Q: What does DFT (LDA) give for C₄H₂N₄S₄ (C2/c, #15)?
A: The V/N is 13 Å^3/atom.
When it is measured, the volume is 15.05 Å³/atom (291 K, diffraction).

Task: estimate the DFT (r2SCAN) result for Pd₇Co (Fm3̄m, #225) (remark: without LO-TO splitting).
Answer: highest-frequency Γ mode without LO–TO splitting 239 cm^-1

Task: estimate the DFT (r2SCAN) result for Sn3Ge5Pb6 (Cm).
Answer: mean bond length between the Pb site and its 4 nearest neighbours 2.865 Å

Q: What does hybrid DFT (HSE06) give for ordered Mg₀.₈Zn₀.₂Se₀.₂Te₀.₈ (Cm, #8) (under biaxial strain of +2.25% in the (001) plane, other dimensions fixed)?
A: The electron effective mass is 0.17 m₀.

Task: estimate the hybrid DFT (HSE06) result for BeAs₂ (C2/c, #15).
Answer: V/N 19 Å^3/atom

Q: What does hybrid DFT (HSE06) give for Ru3Ga2B2 (Cmmm) (+1.2% uniaxial strain along [001])?
A: The V/N is 11 Å^3/atom.

Q: What does hybrid DFT (HSE06) give for Pd₄Ni₄PtFeV₂ (P1, #1) (remark: doubtful: the cell isn't fully relaxed)?
A: The net magnetic moment μ is 0.9 μ_B/atom.

Task: estimate the optB88-vdW result for ordered MoPtSe₂.₅Te₁.₅ (Pm, #6) (remark: doubtful: it includes the strain energy of another functional's geometry).
Answer: E_f -0.2 eV atom⁻¹

Task: estimate the DFT (LDA) result for Ga₂Ta₃Zr (Fmm2, #42).
Answer: mean density of states in a window of roughly ±0.2 eV centred on E_F 0.504 states/eV per atom

Task: estimate the DFT-PBEsol result for Ba2AlSbO6 (Fm-3m) (on the lattice of Sr2AlSbO6).
Answer: average nearest-neighbour interatomic distance 2.084 Å and mean bond length between the Ba site and its 12 nearest neighbours 2.749 Å

Q: What does DFT (r2SCAN) give for AgCrTi₂ (P4/mmm, #123) (at the lattice parameters of Zr₂CrAg)?
A: The average nearest-neighbour interatomic distance is 2.795 Å and the mean bond length between the Ti site and its 13 nearest neighbours is 3.000 Å.

Task: estimate the DFT (r2SCAN) result for Sc3ZrRu4 (C2/m).
Answer: E_f -0.7 eV atom⁻¹